DFT results

## NiZnAs (P4/nmm), (111) surface, no spin
DFT-r2SCAN results
E_vac − E_F: 4.69 eV

## Cu2IrO3 (C2/m)
DFT-r2SCAN results
density: 8.64 g/cm^3
decomposition energy (negative if stable): 120 meV/atom
cohesive energy: 4.54 eV per atom
DOS at the Fermi level: 0.31 per eV per atom

## ScTi4N6 (Cmcm)
DFT-r2SCAN results
total magnetic moment per atom: 0.00 μ_B/atom

## PrPaO4 (I41/amd), ion: H, by: interstitial, directions: 3
r²SCAN (on a learned potential's structures, which DFT didn't relax again where its forces were small, with any size correction from that potential's own relaxations) results
E_m (H_i, 3D): 0.11 eV

## LaPd6ThSe4S4 (P2/m)
DFT-r2SCAN results
total magnetic moment per atom: 0.00 μ_B/atom

## Sr16MnCr7W8O48 (I4/m)
r²SCAN+U results
formation energy from the elements: -2.78 eV per atom

## Mg2ZnO3 (P21/m)
r²SCAN+rVV10 results
calculated energy band gap: 3.90 eV

## NiMo3F20 (P-1)
r²SCAN+U+rVV10 results
remark: the magnetic order is undecided
total magnetic moment per atom: 0.08 μ_B/atom

## Mn2Ge (P63/mmc)
DFT-r2SCAN results
bulk modulus B: 87 GPa

## GaAlTeO6 (P42nm), (201) surface
DFT-r2SCAN results
surface energy γ: 1.56 J/m²

## Rb2GdScO4 (Pbcn)
r²SCAN+rVV10 results
bulk modulus B: 97 GPa

## TmTcN2 (Pnma)
DFT-r2SCAN results
bulk modulus B: 246 GPa

## Cu8Pt3IrTe7I8 (Cm)
DFT-r2SCAN results
mean atomic volume: 28.5 Å^3/atom

## MgZn3O4 (P-43m)
DFT-r2SCAN results
mean atomic volume: 11.8 Å^3/atom

## germanium(IV) selenide (Fdd2), As_Se defect
the study of a defect (r²SCAN+rVV10, against HSE06's band edges) results
defect formation energy E_f (E_F at midgap, most favorable chemical potentials): 0.96 eV

## Re23OsAl24Si24 (Amm2), compare: mixture
DFT-PBEsol results
volume calculated with the PBEsol functional: 13.40 Å^3/atom
PBEsol formation enthalpy ΔH_f at 0 K: -0.472 eV per atom

## Ba4Sc2Hf2O11 (I4/mmm), interstitial He
DFT-r2SCAN results
single-atom helium binding energy in the host: -0.30 eV
relaxation volume Ω_rel of an interstitial helium atom: 1.2 Å³
M_tot(host cell + one He atom) − M_tot(host cell): 0.00 μB

## VFeRuAl (F-43m), neutral v_Fe defect
DFT-r2SCAN results
ΔM_tot per vacancy: 0.00 μB

## TiMoGa6 (I41/amd)
DFT-r2SCAN results
total magnetic moment per atom: 0.00 μ_B/atom

## NaMgZnBeScSe5 (Pm)
DFT-HSE06 results
calculated energy band gap: 2.31 eV

## (10-12)-oriented TiMoN2 surface (P63/mmc)
DFT-r2SCAN results
surface energy γ: 1.75 J/m²

## HfAl12 (P63/m)
DFT-r2SCAN results
total magnetic moment per atom: 0.00 μ_B/atom

## (001)-oriented CaYNiTaO6 surface (P21), against: GaAs
band alignment (HSE06, as a correction to r²SCAN+U) results
remark: from the mean of two faces 1.5 eV apart; about 1.6 eV less on a face of like energy
HSE06 conduction band offset relative to GaAs: 3.03 eV

## RbCuHfS3 (Cmcm)
DFT-HSE06 results
calculated energy band gap: 1.66 eV
measured: band gap 1.7 eV (powder, diffuse reflectance)

## Ba3Si2Po6 (R-3c)
DFT-r2SCAN results
bulk modulus B: 19 GPa

## Cu2TaNiTe4 (Fmm2)
r²SCAN+rVV10 results
total magnetic moment per atom: 0.12 μ_B/atom

## Lu2Y2C3 (I-4)
r²SCAN+rVV10 results
density: 8.18 g/cm^3
decomposition energy (negative if stable): 31 meV/atom
cohesive energy: 6.32 eV per atom

## ZrTaS (P4/nmm)
DFT-r2SCAN results
mean atomic volume: 18.4 Å^3/atom

## (110)-oriented copper(II) aluminate surface (P4122)
r²SCAN+U results
surface energy γ: 1.43 J/m²

## CuGaSi2P4 (Pc)
DFT-r2SCAN results
mean atomic volume: 18.4 Å^3/atom

## PbCu2GeS4 (P3121)
DFT-HSE06 results
formation energy from the elements: -0.46 eV per atom

## thorium ditelluride (Pnma)
DFT-HSE06 results
calculated energy band gap: 1.76 eV